orthorhombic Zr-Mo compound ZrMo₃ [Immm]; mBEEF; calculated bandgap: 0.0 eV
tetragonal lanthanum ruthenium chromium silicide LaRuCrSi₂ [I4̄m2]; HSE; calculated bandgap: 0.0 eV
C8H6BrN3O2 [P-1]; HSE06+D3(BJ); calculated bandgap: 3.8 eV
tetragonal Mg-Hf-Pt-Zn compound MgHfPtZn [P4̄2m]; HSE; calculated bandgap: 0.0 eV
Hf2PtNiGe2 [R3m]; DD-r2SCANH; calculated bandgap: 1.1 eV
orthorhombic Ba-Ag-Pd compound BaAg₂Pd [Cmcm], +0.8% isotropic strain within the (100) plane; vdW-DF-cx; calculated bandgap: 0.0 eV
LaYFe2CSi2 [Cm], -2.4% uniaxial strain along [010]; HSE; calculated bandgap: 0.0 eV
rhombohedral Hf-Fe-Al compound Hf₃Fe₄Al [R3̄m]; GGA-PBEsol; calculated bandgap: 0.0 eV
Ta2O5 [C2/m]; TPSS; calculated bandgap: 3.3 eV [experimental value: Ta2O5 (phase not stated): band gap 4.0 eV (n-type)]
trigonal HfSnS₂Te₂ [P3̄m1], -2% isotropic strain within the (0001) plane; r2SCAN+D3(BJ); calculated bandgap: 0.0 eV
trigonal hafnium zirconium tungsten nitride Hf₃Zr₂WN₆ [P3m1]; LDA; calculated bandgap: 0.0 eV
trigonal magnesium zinc oxide MgZn₂O₃ [P3̄m1], +0.8% isotropic strain within the (0001) plane; DD-r2SCANH; calculated bandgap: 4.2 eV [experimental value: MgZn2O3 (alloy, P63mc): band gap 3.99 eV (film, optical transmission)]
Fe3CoMn2 [C2/m], +1.6% biaxial strain in the (001) plane, other dimensions held; HSE; calculated bandgap: 0.0 eV
chalcopyrite silver gallium ditelluride, under 2 GPa; LDA; calculated bandgap: 0.3 eV [experimental value: AgGaTe2 (chalcopyrite, I-42d) at ambient pressure: band gap 1.31 eV (300 K, direct)]
hexagonal zirconium chromium antimonide Zr₆CrSb₂ [P6̄2m]; HISS; calculated bandgap: 0.0 eV
orthorhombic Al₂AsSb [Aem2]; GGA-PBEsol; calculated bandgap: 0.9 eV
Ba3FeSb2O6 [P-3m1]; HSE; calculated bandgap: 0.0 eV
orthorhombic TiTe₃Se [Ama2]; mTASK; calculated bandgap: 0.0 eV
CsKLaBiTe4 [P2/m]; r²SCAN; calculated bandgap: 1.7 eV
cubic cesium lithium aluminum hydride Cs₂LiAlH₆ [Fm3̄m], using the Rb₂LiAlH₆ cell parameters; HSE; calculated bandgap: 3.5 eV
rhombohedral mercury zinc telluride Hg₃Zn₂Te₅ [R3̄m]; HSE; calculated bandgap: 0.0 eV
monoclinic C₁₀H₄Br₂N₄S₄ [P2₁/c]; HSE06+D3(BJ); calculated bandgap: 2.0 eV
chalcopyrite zinc germanium diphosphide, +1% axial strain in the [110] direction; HSE; calculated bandgap: 2.0 eV [experimental value: unstrained ZnGeP2 (I-42d): band gap 2.2 eV]
fluorite-type SiO2 [Fm-3m]; r²SCAN; calculated bandgap: 2.7 eV [experimental value: SiO2 (α-quartz, P3121): band gap 8.9 eV]
hexagonal Zn-Ni compound ZnNi₅ [P6/mmm]; HSE; calculated bandgap: 0.0 eV
orthorhombic Y₂SiO₅ (yttrium oxyorthosilicate) [Pnma]; HSE; calculated bandgap: 6.2 eV [experimental value: Y2SiO5 (C2/c): optical gap 6.69 eV (8 K)]
L12 TiPd₃ [Pm3̄m], -2.4% isotropic strain within the (111) plane; TPSS; calculated bandgap: 0.0 eV
cubic FeAl (iron monoaluminide) [Pm3̄m], +1.6% isotropic strain within the (111) plane; HSE; calculated bandgap: 0.0 eV [experimental value: unstrained FeAl (Pm-3m): band gap 0 eV (metallic, no gap)]
Sn2Pb2SeTe3 [C2/m]; PBE0; calculated bandgap: 0.7 eV
trigonal PbHg₃SSe₃ [P3m1], -1.5% isotropic strain within the (0001) plane; r²SCAN; calculated bandgap: 0.2 eV
Sr2CaSe3 [Cmcm], +2.25% shear strain between [001] and [010]; HSE; calculated bandgap: 2.6 eV
CuInSn6 [R-3], -2.4% uniaxial strain along [1-100]; r²SCAN; calculated bandgap: 0.0 eV